First-principles data

We ran WC on L10 FeNi and found that its magnetic moment per atom is 1.56 μ_B/atom. Experimentally, Fe0.5Ni0.5 (alloy, Fm-3m) has a saturation moment per atom of 1.69 μB (experimental value quoted from Swartzendruber et al.).
We ran PBEsol on Co₂PdNi₃ [P2/m, #10] and found that its density of states within about 0.2 eV of the Fermi energy is 1.145 states/eV per atom, its spin polarisation in the vicinity of the Fermi level is -71.81 % and its highest spin magnetic moment among all atomic sites is 1.766 μ_B.
We ran PBE0-1/3 on Mo2Br7Cl [Cm] and found that its theoretical VBM–CBM gap is 1.70 eV.
When MgSc₂Rh [P4/mmm, #123] is calculated with HSE06, the theoretical VBM–CBM gap is 0.00 eV.